Crystal & Space group & System & Theory & Remark & Result & lab value \\
\hline
rhombohedral InAl4N2P3 & R3m, no. 160 & +1% biaxial strain in the (10-10) plane & r²SCAN & - & volume 17.5 Å³ per atom & - \\
tetragonal ScBiO2I2 & P4mm, no. 99 & - & HSE06+D3(BJ) & - & electron effective mass 0.27 electron masses & - \\
α-CuGaO2 & - & at 10 GPa & r²SCAN & - & static dielectric constant 9.5 & - \\
Zn2GeSiN4 & I-42m & -2% uniaxial strain along [001] & r²SCAN & - & volume 10.7 Å³ per atom & - \\
cubic Ti2MoZn & Fm-3m, no. 225 & - & r²SCAN & - & volume 15.5 Å³ per atom & - \\
tetragonal TiNi2Al3 & P4/mmm, no. 123 & - & GGA-PBEsol & - & lowest optical phonon at the zone centre (negative if imaginary) 144.0 cm⁻¹ & - \\
monoclinic CuI & C2/m, no. 12 & - & PET-OMAD-S+D3(BJ) (machine-learned potential) & without LO-TO splitting & highest zone-center phonon 262 cm⁻¹ & CuI (zinc blende (gamma), F-43m): highest zone-centre phonon 133.3 cm⁻¹ (single crystal, 10 K, first-order Raman scattering) \\
monoclinic Zr5V & C2/m, no. 12 & - & GGA-PBEsol & - & density of states within about 0.2 eV of the Fermi level 1.495 states/eV per atom; shear modulus (Hill average) 27.16 GPa; Young's modulus (Hill average) 74.71 GPa; Poisson's ratio (Hill average) 0.375; longitudinal speed of sound in a polycrystal 4.462 km/s; transverse speed of sound in a polycrystal 1.993 km/s & - \\
SiGe7 & R3 & - & HSE & - & density of states within about 0.2 eV of the Fermi level 0.060 states/eV per atom & - \\
K4Pd2S3O3 & Cm & - & optPBE-vdW & - & volume 19.8 Å³ per atom & - \\
CaAl2Te4 & P4/nbm & - & GGA-PBEsol & doubtful & mean electronic relative permittivity 8.822; long-wavelength refractive index (mean over directions) 2.970 & - \\
tetragonal CdIn2S4 & I4/m, no. 87 & - & r²SCAN & without LO-TO splitting & highest zone-center phonon 346 cm⁻¹ & CdIn2S4 (spinel, Fd-3m): highest zone-centre phonon 366 cm⁻¹ (300 K, A1g, Raman) \\
monoclinic Nb10CoRh & C2/m, no. 12 & +1.5% biaxial strain in the (100) plane & PET-OMat-S (machine-learned potential) & without LO-TO splitting & highest zone-center phonon 236 cm⁻¹ & - \\
BaSrAu2P2 & P-3m1 & - & HSE & - & lowest optical phonon at the zone centre (negative if imaginary) 55.56 cm⁻¹ & - \\
KSePS & Cc & - & r²SCAN & - & formation energy -0.75 eV per atom & - \\
cubic Mn2CoIn & F-43m, no. 216 & - & HSE & not the ground state & density of states within about 0.2 eV of the Fermi level 0.521 states/eV per atom; spin polarisation near the Fermi level -58.96 %; largest spin moment on one atom 4.380 μB & - \\
W5Fe & P4/mmm & - & LDA & - & formation energy 0.09 eV per atom & - \\
triclinic MgBi4O8 & P-1, no. 2 & -2% biaxial strain in the (001) plane & HSE & - & volume 14.9 Å³ per atom & - \\
cubic ScZrGa4 & F-43m, no. 216 & - & MACE-MPA-0 (machine-learned potential) & - & bulk modulus 131 GPa & - \\
tetragonal BaSr3In4N4 & I4mm, no. 107 & - & PET-OMAD-S (machine-learned potential) & - & transverse speed of sound in a polycrystal 2.417 km/s; elastic Debye temperature 289.3 K & - \\
Zr4PdAu & P4/mmm & - & GGA-PBEsol & - & bulk modulus 134 GPa & - \\
NbS2 & R-3m & -1.5% biaxial strain in the (0001) plane & HSE06+D3(BJ) & without LO-TO splitting & highest zone-center phonon 447 cm⁻¹ & unstrained NbS2 (3-layer polytype, R3m): highest zone-centre phonon 450 cm⁻¹ (Raman spectroscopy) \\
TiSi2C3 & P63mc & - & PET-MAD-S 1.6+D3(BJ) (machine-learned potential) & - & lowest optical phonon at the zone centre (negative if imaginary) 86.99 cm⁻¹; mean lattice thermal conductivity at 300 K 166.8 W/(m K); lattice thermal conductivity across the c axis at 300 K 205.6 W/(m K); lattice thermal conductivity along the c axis at 300 K 89.31 W/(m K); mean lattice thermal conductivity at 300 K with a single isotope of each element 193.1 W/(m K) & - \\
cubic La4C3 & I-43d, no. 220 & - & r²SCAN & - & volume 22.0 Å³ per atom & - \\
LiMgAlO3 & Imm2 & - & ωB97X & - & calculated band gap 12.57 eV & - \\
orthorhombic Ba4PCl5 & Immm, no. 71 & - & DD-PBE0 & - & calculated smallest direct gap 3.375 eV & - \\
Li2SiSe3 & Imm2 & - & SevenNet-l3i5 (machine-learned potential) & without LO-TO splitting & highest zone-center phonon 463 cm⁻¹ & - \\
trigonal BeCdHgTe3 & P3m1, no. 156 & - & HSE & - & calculated smallest direct gap 1.340 eV & - \\
tetragonal GaAlN2 & P4/mmm, no. 123 & at 3 GPa & r²SCAN & - & lowest optical phonon at the zone centre (negative if imaginary) 242.0 cm⁻¹ & - \\
rhombohedral BaPbO3 & R-3, no. 148 & - & HSE & - & volume 17.3 Å³ per atom & BaPbO3 (C2/m): volume 15.47 Å³/atom (diffraction) \\
tetragonal Cu3Al & I4/mmm, no. 139 & - & r2SCAN+rVV10 & - & density of states within about 0.2 eV of the Fermi level 0.296 states/eV per atom; mean Fermi velocity 9.804 10⁵ m/s & - \\
cubic ScTiMn4 & F-43m, no. 216 & -2% biaxial strain in the (111) plane & PET-OMat-S (machine-learned potential) & - & volume 13.1 Å³ per atom & - \\